DFT results

## ScInS3 (P2_1/m, #11)
TASK results
theoretical electronic band gap: 2.62 eV

## CdGeN2 (I-42d, #122)
HSE06 results
average volume per atom: 13.0 Å³/atom

## Ta3Si4 (I4/mmm, #139)
PBEsol results
softest optical mode frequency at q = 0 (negative if unstable): 106.9 cm⁻¹
e-ph resistivity at room temperature (I ∥ ab): 11.01 μΩ·cm
phonon resistivity ρ_ph parallel to c at room temperature: 57.23 μΩ·cm
electron-phonon coupling constant λ: 0.354
electron mean free path λ (300 K): 8.116 nm

## Li2GeS3 (Imm2)
HSE06 results
theoretical E_g^dir: 2.379 eV

## Ti3Co2PtGe3 (R32, #155)
PBEsol results
net magnetization: 0.06 μB per atom

## Sc3Ir2Sn (P4/mmm, #123)
PBEsol results
a-axis lattice constant: 3.112 Å
c-axis length: 11.33 Å
D_calc: 9.659 g/cm³
average nearest-neighbour interatomic distance: 2.809 Å
mean separation ⟨d⟩ between iridium and its 13 closest neighbors: 2.918 Å

## Pb4Ge3Sn (R3m, #160)
vdW-DF3-opt1 results
average volume per atom: 33.3 Å³/atom

## rock-salt YN, uniaxial strain ∥ [001]: +1.5%
HSE06 results
softest optical mode frequency at q = 0 (negative if unstable): 141.0 cm⁻¹

## Sr2PbO4 (P2_1/m, #11)
MS-B86bl results
ΔH_f: -1.80 eV per atom
experiment: Sr2PbO4 (Pbam): formation enthalpy -1565 kJ/mol (powder, 298.15 K, isoperibol solution calorimetry in 6M HCl)

## KSrCO3F (P-6m2), -1% biaxial strain in the (0001) plane
PBEsol results
energy relative to the unstrained structure: 1.596 meV atom⁻¹
mean in-plane normal stress in the tension-positive convention: -1.292 GPa

## La2FeNiO6 (R-3, #148)
r2SCAN results
net magnetization: 0.60 μB per atom

## Ba2RuTlO6 (Fm-3m, #225)
HSE06 results
remark: not the ground state
theoretical electronic band gap: 1.45 eV